Computed values

compound; symmetry; system; functional; remark; volume [Å³ per atom]; measured
Pt6Y2B; No. 225; -; DFT-r2SCAN; -; 16.3; -
NbAgN2; No. 166; -; TM; -; 13.3; -
C6H12N3OP; No. 160; under 2 GPa pressure; PET-OMat-S+D3(BJ) (machine-learned potential); -; 7.0; C6H12N3OP (R3m) at ambient pressure: volume = 7.89 Å³/atom (diffraction)
CuLaMg; No. 12; under 2 GPa pressure; BEEF-vdW; -; 24.1; -
ZnS; No. 156; -; DFT-HSE06; -; 20.0; ZnS (4-layer polytype, P63mc): volume = 19.81 Å³/atom (diffraction)
NiY8; No. 189; -; DFT-PBEsol; -; 28.0; -
MnZrO4; No. 14; under 3 GPa pressure; PET-OMat-S (machine-learned potential); -; 11.2; -
GeTe2; P41212; -; DFT-r2SCAN; -; 35.1; -
CSi4; No. 119; -; DFT (LDA); -; 15.2; -
Cu5AuAg2; No. 65; -; EAM (force field); doubtful: it relaxed to a cell whose proportions differ from the given one's by over 8%; 14.1; -
Al2MnCr; No. 123; -; DFT-PBEsol; -; 12.9; -
NbTa; No. 141; -; PET-OMat-S (machine-learned potential); -; 18.3; -